ZnLiBO3 (P-1, No. 2)
functional: M06-2X
theoretical Eg: 8.83 eV

Ta3S2 (I4/mmm, No. 139), in the V3S2 lattice
functional: HSE06+D3(BJ)
remark: doubtful: a control may not isolate what it is meant to, or may not be quite as described; without LO-TO splitting
maximum zone-center phonon frequency (no LO-TO splitting): 483 cm⁻¹

InGaNAs (Pmn21, No. 31), biaxial ε∥ = -3%, (001) plane
functional: optB88-vdW
V/N: 18.8 Å3/atom

Cu2AgAsTe4 (I-42m, No. 121)
functional: MACE-MPA-0 (machine-learned potential)
elastic stiffness coefficient c44: 11.59 GPa
VRH Poisson's ratio: 0.377
vL (polycrystal): 3.079 km s⁻¹
vt (polycrystal): 1.369 km s⁻¹
Debye temperature from elastic constants: 149.9 K

α-diplatinum silicide, strained +5.4% in shear between [110] and [001]
functional: HISS
remark: without LO-TO splitting
maximum zone-center phonon frequency (no LO-TO splitting): 368 cm⁻¹

AgZr3 (I4/mmm), on the lattice of MgZr3
functional: LDA
near-Fermi-level density of states (DOS, window half-width ≈ 0.2 eV): 1.148 states/eV per atom
avg. Fermi velocity vF: 2.715 10⁵ m/s

Co2WTa3 (Fmm2, No. 42), biaxial ε∥ = +1.5%, (001) plane
functional: r²SCAN
V/N: 15.2 Å3/atom

β-cristobalite silica (I-42d, No. 122), -2% [110] uniaxial strain
functional: r²SCAN
V/N: 14.7 Å3/atom
expt.: unstrained SiO2 (P3221): volume 13.03 Å³/atom (diffraction)

niobium nitride (NbN) (I41md, No. 109), biaxial ε∥ = -1.2%, (001) plane
functional: GGA-PBEsol
strain energy: 8.243 meV atom⁻¹
average of the two in-plane principal stresses (tension taken as positive): -10.29 GPa

Sn6SSe4Te (P3m1, No. 156)
functional: GGA-PBEsol
V/N: 26.5 Å3/atom

CdSiS3 (R-3, No. 148)
functional: optPBE-vdW
formation energy: -0.58 eV per atom

PbV2O6 (C222)
functional: HISS
V/N: 14.9 Å3/atom

CsCl-type ruthenium aluminide, -1.2% [001] uniaxial strain
functional: r²SCAN
resistivity ρ at 300 K: 6.7 uOhm cm
expt.: unstrained RuAl (Pm-3m): resistivity 14.3 μΩ cm (polycrystal, 300 K, van der Pauw)

NbHfC (Fmmm, No. 69)
functional: r2SCAN-L
near-Fermi-level density of states (DOS, window half-width ≈ 0.2 eV): 0.482 states/eV per atom

BiTi2 (I4/mmm, No. 139), under biaxial strain of +3% in the (100) plane, other dimensions fixed
functional: HISS
theoretical Eg: 0.00 eV

TaTiBa2O6 (P4/mmm, No. 123)
functional: GGA-PBEsol
V/N: 13.1 Å3/atom